According to DFT-PBEsol, Cr2AuSe4 in Fd-3m (up-up-down-down spin configuration) has a largest spin moment on one atom of 2.537 μB, an energy relative to the parallel start of 107.9 meV per Cr atom and a density of states within about 0.4 eV of the Fermi level of 0.510 states/eV per atom.

According to DFT-HSE06, Cr2OSBr2 in Pmmn (1 GPa) has a largest spin moment on one atom of 2.788 μB.

At the rev-vdW-DF2 level, FeCuO3 in R-3 shows a largest spin moment on one atom of 1.706 μB.

At the MS2 level, K2RuI6 in Fm-3m shows a largest spin moment on one atom of 1.330 μB.

At the DFT-PBEsol level, Pb4MnSe2Te3 in I4mm (+2.4% biaxial strain in the (001) plane, other dimensions held) (remark: not the ground state) shows a largest spin moment on one atom of 4.393 μB, an energy relative to the unstrained cell of 12.26 meV/atom and a mean in-plane stress, positive in tension of 2.597 GPa.

At the DFT-HSE06 level, Y2Ru2O7 pyrochlore (-1% (001) biaxial strain) (remark: doubtful: the run may have ended in a false, metastable or unconverged electronic or spin state) shows a largest spin moment on one atom of 0.069 μB. In experiments on unstrained Y2Ru2O7 (cubic pyrochlore, Fd-3m), the ordered moment is 1.36 μB (for Ru, neutron powder diffraction).

According to HISS, C4H16Cl4FeN2 in P21/c (at 1 GPa) has a largest spin moment on one atom of 3.590 μB.

According to r2SCAN-L, BaCaMnO4 in I4mm (+1.5% uniaxial strain along [001], other dimensions held) has a largest spin moment on one atom of 2.577 μB.

According to r2SCAN+rVV10, CuFeO2 in C2/m has a largest spin moment on one atom of 4.019 μB. As measured, it has an ordered moment of 4.17 μB (for Fe, 4 K, neutron powder diffraction).

At the r2SCAN+rVV10 level, Sr2FeNbO6 in C2/m (uniaxial strain ∥ [010]: -1.2%) (remark: not the ground state) shows a largest spin moment on one atom of 4.056 μB, an energy relative to the unstrained cell of 1.397 meV/atom and a uniaxial stress, positive in tension of -3.035 GPa.

At the HISS level, K2NiPbO4 in P2/m (AFM stacking of FM (001) layers) shows a largest spin moment on one atom of 1.780 μB.

At the HSE06+D3(BJ) level, WV2S2Se4 in P3m1 ([11-20]–[1-100] shear strain: +4.5%) shows a largest spin moment on one atom of 1.248 μB.